First-principles data

N9Nb2Zr7 in Fm-3m
functional: r2SCAN meta-GGA
G-modulus: 133 GPa
Young modulus: 343 GPa

Cu3Ge in P6_3/mmc
functional: r2SCAN meta-GGA
G-modulus: 51 GPa
Young modulus: 137 GPa

Bi2S3 in Fddd
functional: r2SCAN+rVV10
G-modulus: 19 GPa
Young modulus: 47 GPa
experiment: Bi2S3 (Pnma): Young's modulus = 41.5 GPa

Ca2Fe2KLa2O12SbTi in P-1
functional: r2SCAN meta-GGA
G-modulus: 48 GPa
Young modulus: 117 GPa

Fe6GeSb3 in R3m
functional: r2SCAN meta-GGA
G-modulus: 51 GPa
Young modulus: 133 GPa

Se13Ta10Te5 in Cmc2_1
functional: r2SCAN+rVV10
G-modulus: 44 GPa
Young modulus: 107 GPa

CaNi6InN2 in Fm-3m
functional: r2SCAN meta-GGA
G-modulus: 54 GPa
Young modulus: 148 GPa

Ca3MoO6 in Ia-3
functional: r2SCAN+U
G-modulus: 60 GPa
Young modulus: 154 GPa